Q: What does r2SCAN+rVV10 give for Li$_{3}$GaGe$_{2}$ (010) in Cmcm?
A: The γ$_{surf}$ is 0.59 J m-2.

Task: estimate the r²SCAN result for Sc$_{3}$C$_{4}$ (310) in Immm.
Answer: work function φ 2.73 eV

Task: estimate the HSEsol result for CaI$_{2}$Cl$_{4}$ in Imma (remark: without LO-TO splitting).
Answer: maximum zone-center phonon frequency (no LO-TO splitting) 299 1/cm

Task: estimate the r²SCAN result for MgSc$_{5}$Ti$_{13}$N$_{20}$ in P1 (wavelength: 633, thickness: 10).
Answer: yellowness (b*) -9, CIE 1976 a,b chroma 10, flat-surface solar absorptance 51 %, visible light transmittance of a film 10 nm thick 70 %, hyperbolic bandwidth 0.00 eV and reflectance difference between polarizations at 633 nm 9 points

Task: estimate the r²SCAN result for Mn2TiO6 in C2/m.
Answer: maximum local magnetic moment 2.52 μ_B, magnetisation μ$_{0M}$ 0.00 T and FM stabilisation energy against the most favourable competing order -6 meV per magnetic atom

Q: What does r²SCAN give for SrFe$_{4}$O$_{7}$ (11$\bar{2}$0) in P312?
A: The valence band maximum below the vacuum level is 5.31 eV.

Q: What does r²SCAN give for Be$_{2}$GeO$_{4}$ in Pc (temperature: 300)?
A: The r2SCAN BTE lattice thermal conductivity along c at 300 K is 57.87 W/(m K) and the r2SCAN lattice thermal conductivity to linear CTE ratio κ$_{L}$/α at 300 K is 12.66 MW/m.

Q: What does r²SCAN give for LaIrB in P2$_{1}$/c?
A: The r2SCAN square-wire resistivity ρ (w = 8 nm, T = 300 K) is 90.3 micro-ohm cm.

Task: estimate the r2SCAN+rVV10 result for Ca$_{4}$YAsS$_{4}$ in Immm.
Answer: atomic volume 23.2 Å3/atom

Task: estimate the AMSET without the carriers' screening of phonons (r2SCAN's bands fitted to HSE06's, with spin-orbit coupling) result for ZnSb2 in P21/c (temperature: 600, bands: hse06, carriers: electrons, doping: 19).
Answer: Fröhlich scattering rate for electrons in the pristine material at 600 K 15.8 per ps and Seebeck coefficient calculated with AMSET at 600 K and an electron concentration of 10¹⁹ cm⁻³ -321 uV/K

As measured, Ca3WO6 (P21/c) has a volume of 12.91 Å³/atom (diffraction).
Task: estimate the r2SCAN+U result for Ca$_{3}$WO$_{6}$ in P2$_{1}$/c.
Answer: atomic volume 12.8 Å3/atom

Q: What does r²SCAN give for ZrSi2-type HfSi$_{2}$?
A: The heat of formation is -0.56 eV per atom.